First-principles data

Crystal; Space group; Case; experiment; Method; Remark; Calculated band gap [eV]
demicheleite-(Br) (BiSBr); -; (100) plane strained biaxially by -4.5%, remaining dimensions unchanged; unstrained BiSBr (Pnma): band gap = 1.95 eV (experimental value quoted from Springer Materials); HSE06@PBE; -; 2.33
Sn2W2MoS10; -; sheet; -; GGA-PBEsol; -; 0.00
beta-InSe; P6_3/mmc; -4.5% biaxial strain parallel to (0001); InSe (P63/mmc): band gap = 1.34 eV (as the energy of the lowest free exciton, at 17 K, by optical absorption, on a single crystal); GW (G0W0@PBE); -; 1.79
Rb2LiMoF6; Fm-3m; -; -; r²SCAN; -; 2.93
orthorhombic CaCdZn2O4; Amm2; -1.5% biaxial strain parallel to (010); -; HSE; -; 2.36
Ni2CuSn; F-43m; -; -; r²SCAN; -; 0.00
WMoO6; -; sheet; -; HSE; -; 2.45
monoclinic HfTi2O6; C2; -; -; r²SCAN; -; 4.19
trigonal HfSSe; P3m1; +1% biaxial strain parallel to (0001); -; r²SCAN; -; 1.00
cubic CsPbCl3; -; -; -; GGA-PBEsol; -; 1.83
rhombohedral Co2Ni3Si10; R-3m; +0.8% biaxial strain parallel to (0001); -; GGA-PBE; -; 0.00
Si-XII; -; -2% biaxial strain parallel to (0001); unstrained Si (cubic, Fd-3m): band gap = 1.11 eV; HSE03; -; 0.00
tetragonal SiS2; I-42d; -; -; HSE06@PBE; -; 4.31
anatase-type SnO2; I4_1/amd; -; SnO2 (rutile, P42/mnm): band gap = 3.5 eV; HSE; -; 3.27
hexagonal ZrSeTe; P6_3mc; in the MoSeTe lattice; -; HSE; -; 0.00
Lu2Si2O7; C2/m; -; optical gap = 7.15 eV (10 K, exciton peak in synchrotron VUV luminescence excitation); HSE06@PBE; -; 6.64
KNaH2Se2; Pm; on the lattice of KNaH2S2; -; GGA-PBE; -; 2.44
2H-WSe2; P6_3/mmc; +3% biaxial strain parallel to (0001); unstrained WSe2 (P63/mmc): band gap = 1.2 eV (indirect); PBE+D3(BJ); -; 0.81
tetragonal PbTiO3; -; +1% biaxial strain parallel to (110); -; PBE0; -; 4.00
orthorhombic TiZrSi4; F222; -; -; GGA-PBEsol; -; 0.00
tetragonal Re3Mn3In2C2; P4mm; -; -; r²SCAN; not the ground state; 0.00
orthorhombic Cu8SbAs3; Amm2; -; -; PBE+D3(BJ)+SOC; -; 0.00
W3MoO12; I4mm; +1.2% biaxial strain in the (001) plane; -; GGA-PBEsol; -; 0.32
trigonal HgCdSe2; P3m1; -; -; PBE+SOC; -; 0.00